formula	space group	case	functional	remark	atomic volume [Å^3/atom]	experiment
alpha′-Ag3In	Pm-3m	+1.2% uniaxial strain along [110]	SevenNet-l3i5 (machine-learned potential)	-	19.1	unstrained Ag3In (Pm-3m): volume = 17.79 Å³/atom (diffraction)
intermetallic Mn<sub>4</sub>CoAl<sub>5</sub>	P4/mmm	+0.5% biaxial strain parallel to (001)	PET-OMat-S (machine-learned potential)	-	13.0	-
Cr3Ge	Fm-3m	-	PET-OMat-S (machine-learned potential)	-	12.8	-
intermetallic Fe<sub>4</sub>PtPd	F-43m	ε_[001] = +1%, uniaxial	r²SCAN+rVV10	-	12.9	-
intermetallic PtNi<sub>6</sub>Au	P4/mmm	-1.5% biaxial strain parallel to (001)	GGA-PBEsol	-	11.7	-
intermetallic CoNi<sub>2</sub>Ga	P4/mmm	-	DFT-LDA	-	10.7	-
iridium tungsten oxide (IrWO<sub>4</sub>)	I4<sub>1</sub>md	ε_[100] = +1.6%, uniaxial	r²SCAN	-	11.3	-
hafnium tin platinum sulfide (HfSnPt<sub>2</sub>S<sub>8</sub>)	C2/m	-	GGA-PBEsol	-	21.0	-
C<sub>2</sub>ZnN<sub>2</sub>Se<sub>2</sub>	C2/m	under 0.5 GPa pressure	rVV10	-	18.6	-
Ga<sub>2</sub>AlN<sub>2</sub>P	Imm2	+1% biaxial strain parallel to (010)	GAM	-	14.6	-
magnesium manganese oxide (MgMn<sub>2</sub>O<sub>4</sub>)	R3m	-	GGA-PBEsol	not the ground state	10.0	MgMn2O4 (I41/amd): volume = 10.88 Å³/atom (diffraction)
NaZnP	P-6m2	-	GGA-PBEsol	-	20.4	-
Sn<sub>4</sub>SiCGe<sub>4</sub>	P1	-	GFN1-xTB (tight binding)	-	23.2	-
SiMnSe4	C2/m	+0.5% biaxial strain in the (100) plane	r²SCAN+rVV10	-	21.5	-
D019 Ti<sub>3</sub>Sn	P6<sub>3</sub>/mmc	-	GGA-PBEsol	-	17.4	-
intermetallic Hf<sub>6</sub>NiBi<sub>2</sub>	P-62m	-	HSE	-	21.4	-
Ge<sub>3</sub>C<sub>2</sub>	I-4m2	-	GFN1-xTB (tight binding)	-	15.9	-
V5Al	C2/m	-	BEEF-vdW	-	13.8	-
TiZnIn	P63/mmc	-	DFT-LDA	-	16.6	-
In<sub>3</sub>Ga<sub>2</sub>BAs<sub>6</sub>	P3m1	-	GGA-PBEsol	-	23.9	-
intermetallic YNi<sub>4</sub>SnAl<sub>2</sub>	R-3m	-	DFT-LDA	-	14.7	-
RhSnTe	P21/c	-	GGA-PBEsol	-	22.0	-
In<sub>2</sub>ZrBr<sub>2</sub>I<sub>4</sub>	C2/m	-	r²SCAN	-	38.8	-
Ag<sub>2</sub>CdSiS<sub>4</sub>	Pmn2<sub>1</sub>	-	GGA-PBEsol	-	21.5	-
FrKNaAuTe2	P3m1	-	GGA-PBEsol	-	35.1	-
GaAlAsSb	Pmc21	-	PET-OMat-S (machine-learned potential)	-	26.8	-
intermetallic NbRhCo<sub>4</sub>	F-43m	parallel spin alignment	AM05	-	11.9	-
Ti2NiLi5	I4/mmm	-	MACE-MPA-0 (machine-learned potential)	-	15.6	-
intermetallic UCo<sub>4</sub>Ga	F-43m	-	PET-OMat-S (machine-learned potential)	-	13.2	-
W<sub>2</sub>GeSi<sub>3</sub>	Cm	-	r²SCAN	-	13.8	-
B19 MoRh	-	ε_[100] = -1.2%, uniaxial	GGA-PBEsol	-	14.2	-
BaAu2As2	P21/m	-	GGA-PBEsol	-	22.4	-